VCSi in Fdd2, orthorhombic, pressurized to 1.5 GPa by AM05 -> density of states within about 0.2 eV of the Fermi level 0.539 states/eV per atom
C15 W2Zr, under biaxial strain of -3.6% in the (001) plane by PW91 -> density of states within about 0.2 eV of the Fermi level 0.477 states/eV per atom, energy relative to the unstrained cell 50.61 meV/atom, mean in-plane stress, positive in tension -12.43 GPa
TiWC2 in R-3m, rhombohedral by GGA-PBE -> density of states within about 0.2 eV of the Fermi level 0.326 states/eV per atom, mean Fermi velocity 5.793 10⁵ m/s
CaMnSb2 in I4/mmm, on the lattice of BaMnSb2 by GGA-PBE -> density of states within about 0.2 eV of the Fermi level 0.699 states/eV per atom, spin polarisation near the Fermi level -30.24 %, largest spin moment on one atom 3.950 μB
SnPbBa2O6 in P4/mmm, tetragonal, under biaxial strain of +1% in the (001) plane by GGA-PBEsol (remark: doubtful) -> density of states within about 0.2 eV of the Fermi level 0.054 states/eV per atom
W in Im-3m by LAK -> density of states within about 0.2 eV of the Fermi level 0.345 states/eV per atom, mean Fermi velocity 8.519 10⁵ m/s
ZnCu3O4 in Pm-3m, cubic by DFT-LDA -> density of states within about 0.2 eV of the Fermi level 0.553 states/eV per atom
Cd4La in I4/mmm, tetragonal, strained +3.6% in shear between [100] and [001] by r²SCAN -> density of states within about 0.2 eV of the Fermi level 0.702 states/eV per atom, energy relative to the unstrained cell 2.520 meV/atom, shear stress 0.887 GPa
CdMgSc6C2 in Fm-3m, cubic, under biaxial strain of -1.5% in the (001) plane by optB88-vdW -> density of states within about 0.2 eV of the Fermi level 1.282 states/eV per atom
CaHgSn2 in P4/mmm by PBEsol+D3(BJ) -> density of states within about 0.2 eV of the Fermi level 0.516 states/eV per atom
TaNb2Hf2C5 in R3m, rhombohedral by GGA-PBE -> density of states within about 0.2 eV of the Fermi level 0.292 states/eV per atom
Pt (platinum) by r²SCAN -> density of states within about 0.2 eV of the Fermi level 1.762 states/eV per atom, mean Fermi velocity 4.317 10⁵ m/s, shear modulus (Hill average) 51.16 GPa, Young's modulus (Hill average) 144.5 GPa, elastic constant C11 332.1 GPa, elastic constant C12 245.0 GPa [measured: shear modulus 61 GPa (fcc), Young's modulus 169 GPa (resonance), C11 346 GPa (single crystal), C12 251 GPa (cubic, single crystal, 298 K)]